Crystal  Space group  System  measured  Functional  Remark  Result
GaAlMg14  Amm2  strained +1.5% in shear between [100] and [001]  -  r2SCAN  -  DOS near E_F (about ±0.4 eV) 0.358 states/eV per atom
AlBN2  P-6m2  at 2 GPa  -  PW91  doubtful  hole effective mass (harmonic mean over directions) 1.845 m_e
BiTaC2  R3m  -  -  PBE+D3(BJ)  -  hole effective mass (harmonic mean over directions) 0.671 m_e
Ni6ZrCaB  P4mm  -  -  PET-OMat-S (machine-learned potential)  -  incompressibility 147 GPa
HfAl4GeSi2O14  Cm  -  -  r2SCAN  -  ρ_calc 4.477 g/cm^3; mean distance to the closest neighbouring atom 1.717 angstrom; lattice parameter a 10.06 angstrom; cell length b 7.684 angstrom; c-axis length 6.410 angstrom; angle β between the conventional lattice vectors a and c 106.8 degrees
Sn2GePb  R3m  -  -  PET-MAD-S 1.6 (machine-learned potential)  -  incompressibility 42 GPa
AlIn4N5  C2/m  biaxial ε_∥ = -2%, (001) plane  -  PBEsol  -  largest Al–ligand distance in the first coordination shell 2.173 angstrom; relative change in the (001) interplanar spacing 1.612 %
Zn2MgSe3  P3m1  -  -  LDA  doubtful  wavenumber of the lowest-lying optical phonon at the Brillouin zone centre (negative if imaginary) 42.57 cm-1
Al2ScInN4  P3m1  biaxial ε_∥ = -1%, (10-10) plane  -  PBE  -  c-axis length 10.65 angstrom; ρ_calc 4.380 g/cm^3; mean distance to the closest neighbouring atom 1.964 angstrom; min. Sc–1NN distance 2.044 angstrom; largest Sc–ligand distance in the first coordination shell 2.133 angstrom; relative change in the (10-10) interplanar spacing 0.826 %
PbSnSe2  R-3m  at 8 GPa  -  PBEsol  -  lattice parameter a 4.099 angstrom; c-axis length 20.12 angstrom; ρ_calc 8.234 g/cm^3; mean distance to the closest neighbouring atom 2.882 angstrom; min. Pb–1NN distance 2.937 angstrom; largest Pb–ligand distance in the first coordination shell 2.937 angstrom
TaAs2  C2/m  ε_biax = +1.6% in the (010) plane, all other strains zero  -  PBEsol  -  strain energy E_s 10.29 meV atom⁻¹; avg. in-plane stress (+ = tension) 5.707 GPa
cubic PbCsBr3  Pm-3m  strained +1.5% in shear between [110] and [001]  -  PBEsol  without LO-TO splitting  highest-frequency Γ mode without LO–TO splitting 94 cm-1
HfAl2PbO6  I-42m  -  -  PBE  -  CBM effective mass 0.99 m_e
NbCuKN2  P-4m2  ε_biax = +1.6% in the (100) plane, all other strains zero  -  revTPSS  -  DOS near E_F (about ±0.2 eV) 0.559 states/eV per atom
AgNaSe  P4/nmm  biaxial ε_∥ = +1.5%, (001) plane  -  MACE-MPA-0 (machine-learned potential)  -  strain energy E_s 1.491 meV atom⁻¹; avg. in-plane stress (+ = tension) 0.682 GPa
LaSrRbTeO6  F-43m  biaxial ε_∥ = -1.6%, (111) plane  -  HSE06@PBE  doubtful: the cells may differ in a second way, such as a distortion that only some of them made, so their differences needn't come from the stated change  calculated E_g (direct) 4.812 eV
ScGe2SbTe5  P3m1  biaxial ε_∥ = +2%, (0001) plane  -  rev-vdW-DF2  -  lattice parameter a 4.299 angstrom; c-axis length 16.78 angstrom; ρ_calc 5.873 g/cm^3; mean distance to the closest neighbouring atom 2.953 angstrom; min. Sc–1NN distance 2.905 angstrom; largest Sc–ligand distance in the first coordination shell 3.036 angstrom
barium monoferrite (Fe2BaS4)  -  biaxial ε_∥ = +0.8%, (001) plane  -  PBE  -  hole effective mass (harmonic mean over directions) 2.254 m_e; maximum spin magnetic moment on a single atom 2.607 μ_B; strain energy E_s 0.428 meV atom⁻¹; avg. in-plane stress (+ = tension) 0.542 GPa
MoSSe  P-3m1  -  -  PBE+D3(BJ)  -  elastic tensor component C33 65.72 GPa; elastic tensor component C44 20.98 GPa; VRH Poisson's ratio 0.207
CdI2  P4_2/nmc  -  CdI2 (CdI2 type, P-3m1): Poisson's ratio 0.305 (298 K, Hill average from single-crystal constants, Brillouin scattering)  r2SCAN+D3(BJ)  -  elastic tensor component C33 14.34 GPa; elastic tensor component C44 6.89 GPa; VRH Poisson's ratio 0.310
Zr2TiSe6  P-3m1  -  -  MACE-MPA-0 (machine-learned potential)  -  volume per atom 21.5 Å^3/atom
Mn2CaP2  P-3m1  lattice fixed to that of SrMn2P2  -  PBEsol  -  total magnetic moment per atom 0.74 μ_B/atom
Nb2O5  Pbam  -  Nb2O5 (amorphous): band gap 3.4 eV  PBE  -  calculated energy band gap 2.59 eV
Pd8PtFe2Mn  Pmm2  -  -  PBEsol  -  volume per atom 14.1 Å^3/atom
ZrPt2GeN4  Cm  -  -  PBE  -  calculated energy band gap 0.00 eV
NiPdGeSi  Pmc2_1  -  -  PBEsol  -  DOS near E_F (about ±0.2 eV) 0.284 states/eV per atom
SnNiLa2O6  P2_1/c  biaxial ε_∥ = +1%, (001) plane  -  MACE-MPA-0 (machine-learned potential)  -  volume per atom 13.4 Å^3/atom
Zn5MgO6  P3m1  ε_[1-100] = +1%, uniaxial  -  PBEsol  -  strain energy E_s 0.333 meV atom⁻¹
VInO4  Cmmm  -  VInO4 (Cmcm): volume 13.53 Å³/atom (diffraction)  LDA  -  volume per atom 11.0 Å^3/atom
Mg3P2  P-3m1  -  -  mBJ  -  CBM effective mass 0.37 m_e
cubic HfPbO3  -  initial space group: Pm-3m  HfPbO3 (Pbam): volume 13.97 Å³/atom (diffraction)  PBE  -  volume per atom 14.5 Å^3/atom
MoTiN  I-4m2  -  -  LDA  -  DOS near E_F (about ±0.2 eV) 0.527 states/eV per atom